Simulation summary

Experiment gives EuZn2Ge2 (I4/mmm) a saturation moment per atom of 1.32 μB (powder, in a saturating field, 2 K, magnetization at 5.5 T). Within BLYP+U+SOC, EuZn2Ge2 (I4/mmm) is found to have a net magnetization of 1.41 μB per atom.
The (110) facet of cubic TaMnFeSn (F-43m) (12.9 Å film) was studied in DFT-r2SCAN, where its net magnetization equals 1.18 μB per atom.
A slab cut parallel to the (110) plane of Zr2MnRh (about 11 Å thick, with Ti for the outermost Mn) was studied in DFT-PBEsol, where its net magnetization equals 0.12 μB per atom.
The (10-10) facet of hexagonal NiCu (P63/mmc) (4.3 Å film) was studied in DFT-PBEsol, where its net magnetization equals 0.21 μB per atom.
Within DFT-HSE06, the (101) facet of tetragonal CaLaCo4As4 (P4/mmm) (3.7 Å film) is found to have a net magnetization of 0.68 μB per atom.
Within DFT-HSE06, trigonal TiCr2O6 (P-31m) is found to have a net magnetization of 0.44 μB per atom.
Within DFT-PBEsol, tetragonal La2MnReIn10 (I4/mmm) is found to have a net magnetization of 0.22 μB per atom.
Within DFT-r2SCAN, the (101) facet of tetragonal ordered CoGa0.8Al0.2 (P4/mmm) (11.1 Å film) (remark: doubtful) is found to have a net magnetization of 0.20 μB per atom.
Within DFT-PBEsol, the (11-20) facet of trigonal FeCo3Ni2 (P3m1) (6.1 Å film) is found to have a net magnetization of 1.54 μB per atom.
Within PBEsol+SOC, the (010) facet of rhombohedral HNiOCl (R3m) (4.9 Å film) is found to have a net magnetization of 0.49 μB per atom.
Within DFT-PBEsol, a slab cut parallel to the (001) plane of CrAl2 (about 12 Å thick, with Ga for the outermost Al) is found to have a net magnetization of 0.84 μB per atom.
VS2 (Cmcm) was studied in r²SCAN+D3(BJ), where its net magnetization equals 0.32 μB per atom.